Co5Al6 in Immm by DFT (PBEsol) → volume 12.1 Å³/atom
Fe2PtNi3 in P4/mmm, (001)-plane biaxial strain: -2.4% by DFT (PBEsol) → volume 11.3 Å³/atom
AuSn2Sb3 in Cc by OFR2 → density of states within about 0.4 eV of the Fermi level 0.190 states/eV per atom
Sc3MoN4 in P2/c by DFT-LDA → density of states within about 0.4 eV of the Fermi level 0.207 states/eV per atom
Mg2AgO6I in R3, R3 atomic arrangement with 62% mixed pairs by r2SCAN meta-GGA → formation energy -1.38 eV/atom
VCu3 in P6_3/mmc by r2SCAN meta-GGA → density 8.033 g/cm³, mean distance to the nearest neighbour 2.572 Å, lattice constant a 5.256 Å, lattice constant c 4.175 Å, mean distance from the Cu site to its 12 nearest neighbours 2.601 Å
NaLiB2C2 in P-6m2, +2% uniaxial strain along [0001] by r2SCAN meta-GGA → mean electron effective mass 0.37 m_e
C18H12N4 in P-1, (001)-plane biaxial strain: +3% by r2SCAN+D3(BJ) → volume 10.8 Å³/atom; vs measured: unstrained C18H12N4 (P-1): volume 11.19 Å³/atom (295 K, diffraction)
C12H8N2Te4 in P-1, at 0.5 GPa by r2SCAN+D3(BJ) → volume 12.6 Å³/atom
ordered Hf0.5Ti0.5O2 in Cmmm, fixed HfGeO4 cell by SevenNet-0 (machine-learned potential) → bulk modulus 254 GPa; vs measured: Hf0.5Ti0.5O2 (columbite-type (alpha-PbO2), disordered cations, Pbcn): bulk modulus 147 GPa (ceramic, 300 K, high-pressure x-ray diffraction)
Fe6TlSn in P4/mmm, FM by DFT (PBEsol) → volume 13.3 Å³/atom
Sr2UMgO6 in Fm-3m by LDA+U → hole mass (harmonic mean over directions) 3.074 m_e
ordered Ga0.8Al0.2Sb in Cm, +1.5% [0001] uniaxial strain, lateral dimensions fixed by r2SCAN meta-GGA → mean distance to the nearest neighbour 2.670 Å, shortest distance from Ga to its first shell of neighbours 2.668 Å, longest distance from Ga to its first shell of neighbours 2.686 Å
K2NiH4 in I4/mmm by PBEsol+DMFT → calculated band gap 1.78 eV
MgZn2O3 in I-4m2 by GW (G0W0@PBE) → calculated smallest direct gap 2.979 eV; vs measured: MgZn2O3 (alloy, P63mc): band gap 3.99 eV (film, optical transmission)
UFe2Si2 in I4/mmm by DFT (PBEsol) → density of states within about 0.2 eV of the Fermi level 0.800 states/eV per atom, spin polarisation near the Fermi level -9.43 %, shear modulus (Hill average) 85.55 GPa, Young's modulus (Hill average) 224.1 GPa, elastic constant C11 264.7 GPa, elastic constant C12 217.0 GPa
β-lead monoxide, at 1 GPa by rev-vdW-DF2 → volume 18.9 Å³/atom; vs measured: PbO (Pbcm) at ambient pressure: volume 19.08 Å³/atom (diffraction)
Mn3Cd11 in C2/m by r2SCAN meta-GGA → density of states within about 0.4 eV of the Fermi level 0.424 states/eV per atom, spin polarisation near the Fermi level -31.79 %, largest spin moment on one atom 3.893 μB
C13H12N2O2 in P-1, at 3 GPa by PET-OMat-S+D3(BJ) (machine-learned potential) (remark: without LO-TO splitting) → highest zone-center phonon frequency 3151 cm-1
L12 VPt3 by vdW-DF-C09 → formation energy -0.45 eV/atom; vs measured: VPt3 (I4/mmm): formation enthalpy -110 kJ/mol (direct synthesis calorimetry at 1473 K)
TlMnF3 in Pm-3m, +1% uniaxial strain along [001] by DFT (PBEsol) (remark: doubtful) → hole mass (harmonic mean over directions) 2.883 m_e
VSn3S6Se2 in C2 by DFT (PBEsol) → density 4.553 g/cm³, mean distance to the nearest neighbour 2.473 Å, lattice constant a 12.46 Å, lattice constant b 7.297 Å, lattice constant c 7.288 Å, β of the conventional cell 123.5 °
ordered YZrSe1.5S1.5 in Pm by HSE06 hybrid DFT → calculated band gap 0.00 eV
Na2MnSiSe4 in P-4, (100)-plane biaxial strain: +1% by GW (G0W0@r2SCAN) → calculated band gap 3.16 eV